DFT results

According to HSE06, tetragonal BaAgGa<sub>3</sub> [#107] (+0.8% biaxial strain in the (001) plane) has a V/N of 23 Å³ per atom.
According to r2SCAN, Sc4TiNbIn6 [I4/mmm] has a V/N of 21 Å³ per atom.
According to r2SCAN, tetragonal KMgP [#129] has a V/N of 25 Å³ per atom.
At the r2SCAN+rVV10 level, triclinic Y<sub>4</sub>Sc<sub>2</sub>WO<sub>12</sub> [#1] shows a V/N of 13 Å³ per atom.
According to PBEsol, zinc-blende SnGe (+1.5% biaxial strain in the (001) plane) has a V/N of 29 Å³ per atom.
According to r2SCAN, orthorhombic La<sub>2</sub>HfZrGe<sub>2</sub> [#71] has a V/N of 25 Å³ per atom.
According to HSE06, AlHf2Ti [P4/mmm] has a V/N of 20 Å³ per atom.
According to LDA, orthorhombic CaPtPb<sub>2</sub>O<sub>6</sub> [#65] has a V/N of 14 Å³ per atom.
At the vdW-DF2 level, monoclinic CaTa<sub>2</sub>O<sub>6</sub> (calcium metatantalate) [#12] shows a V/N of 15 Å³ per atom. Measurements on CaTa2O6 (Pnma) find a volume of 12.41 Å³/atom (diffraction).
At the rVV10 level, monoclinic PbBrI [#11] (+2% biaxial strain in the (100) plane) shows a V/N of 40 Å³ per atom.
According to PBEsol, Ba3Hf3Sb2P4 [P-1] has a V/N of 26 Å³ per atom.
According to rVV10, monoclinic CdPb<sub>2</sub>I<sub>6</sub> [#12] has a V/N of 41 Å³ per atom.
At the r2SCAN level, orthorhombic Lu<sub>2</sub>B<sub>3</sub>C [#44] shows a V/N of 10 Å³ per atom.
At the r2SCAN level, LiZnAs [Cmc21] shows a V/N of 17 Å³ per atom.
At the PBEsol level, AlPtS2 [R-3m] shows a V/N of 17 Å³ per atom.
At the PBEsol level, orthorhombic TaNiPtZn [#22] shows a V/N of 14 Å³ per atom.